Computed values

Crystal; Space group; System; Functional; Average volume per atom [Å³/atom]; observed
ScAgCuIn; F-43m; -2% equibiaxial strain in (001); PBEsol; 17.1; -
SrMgAl2Ge2; P-3m1; -; r2SCAN; 21.6; -
wurtzite zinc selenide; P63mc; -; r2SCAN; 22.8; volume = 22.39 Å³/atom (diffraction)
Ag2HgSiS4; I-42m; -; PET-OMat-S (machine-learned potential); 23.0; -